ZnGeO3 (Cm)
functional: MACE-MPA-0 (machine-learned potential)
formation energy: -1.58 eV atom⁻¹

LaTaO₄ (P-4m2)
functional: r²SCAN
remark: doubtful: it includes the strain energy of another functional's geometry
formation energy: -3.20 eV atom⁻¹

KMgLaH₆ (P3m1)
functional: GGA-PBEsol
formation energy: -0.38 eV atom⁻¹

Ta₂NbGe₆ (C222)
functional: DFT-LDA
formation energy: -0.33 eV atom⁻¹

TaN (P6₃/mmc)
functional: PET-OMAD-S (machine-learned potential)
formation energy: -1.28 eV atom⁻¹
experiment: TaN (hexagonal): formation enthalpy -251 kJ/mol (298 K)

SnMoSe₂Te₂ (P-6m2)
functional: DFT-LDA
remark: doubtful: it includes the strain energy of another functional's geometry
formation energy: -0.29 eV atom⁻¹

GdPt₂Ge (Pnma)
functional: PBE+U
formation energy: -0.98 eV atom⁻¹

Sr5VCr4O14 (P-3m1)
functional: PBE+U
formation energy: -2.71 eV atom⁻¹

TiNbN2 (Pmm2)
functional: r²SCAN
formation energy: -1.47 eV atom⁻¹

GaSe (Fm-3m)
functional: PBE+D3(BJ)
formation energy: -0.41 eV atom⁻¹
experiment: GaSe (phase not stated): formation enthalpy -0.8354 eV/atom

Na₂SeO (P6₃mc)
functional: SevenNet-l3i5 (machine-learned potential)
formation energy: -0.86 eV atom⁻¹

Al₄P₂AsSb (Cm)
functional: SCAN
remark: doubtful: it includes the strain energy of another functional's geometry
formation energy: -0.53 eV atom⁻¹

Y8NiIn3 (P63mc)
functional: GGA-PBE
formation energy: -0.40 eV atom⁻¹

BaPbZr₂O₆ (Fm-3m)
functional: GGA-PBEsol
formation energy: -2.93 eV atom⁻¹

SnWS₄ (P-6m2)
functional: DFT-LDA
formation energy: -0.57 eV atom⁻¹

In₃Al₂PSb₄ (R3m)
functional: GGA-PBEsol
formation energy: -0.07 eV atom⁻¹

TaNb2V2N5 (R3m)
functional: PET-OMAD-S (machine-learned potential)
formation energy: -1.16 eV atom⁻¹

SrFePt (Imma)
functional: SevenNet-0 (machine-learned potential)
formation energy: -0.22 eV atom⁻¹

monoclinic Ba₂BiTaO₆
functional: GGA-PBE
formation energy: -2.57 eV atom⁻¹

γ-Ag₃SI
functional: PET-MAD-S 1.6 (machine-learned potential)
formation energy: -0.23 eV atom⁻¹

half-Heusler TiRuSb (F-43m)
functional: DFT-LDA
formation energy: -0.45 eV atom⁻¹

NiAs-type PtBi (P63/mmc)
functional: GGA-PBEsol
formation energy: -0.26 eV atom⁻¹

rock-salt LuS (Fm-3m)
functional: GGA-PBE
formation energy: -1.87 eV atom⁻¹
experiment: formation enthalpy -416.6 kJ/mol (powder, 298 K, Knudsen effusion mass spectrometry with Gibbs-Duhem integration)

KTi₂CP (P4mm)
functional: DFT-LDA
formation energy: -0.44 eV atom⁻¹

RbKMn₂F₈ (C2/m)
functional: PBE+U
formation energy: -2.95 eV atom⁻¹

SnSi2 (P6/mmm)
functional: GGA-PBE
remark: doubtful: it includes the strain energy of another functional's geometry
formation energy: 0.44 eV atom⁻¹

ZrTiO₄ (Pmmn)
functional: GGA-PBE
remark: doubtful: it includes the strain energy of another functional's geometry
formation energy: -3.10 eV atom⁻¹
experiment: ZrTiO4 (Pbcn): formation enthalpy -2024.1 kJ/mol (298 K)

AgInS₂ (Ama2)
functional: GGA-PBEsol
formation energy: -0.39 eV atom⁻¹

SbNbH8 (Cmmm)
functional: optB88-vdW
formation energy: 0.40 eV atom⁻¹

orthorhombic PtGe
functional: GGA-PBE
formation energy: -0.46 eV atom⁻¹
experiment: formation enthalpy -90.79 kJ/mol (direct synthesis calorimetry)

RuGe (Pm-3m)
functional: PET-OMat-S (machine-learned potential)
formation energy: -0.21 eV atom⁻¹

SnSi₃ (P3m1)
functional: WC
formation energy: 0.14 eV atom⁻¹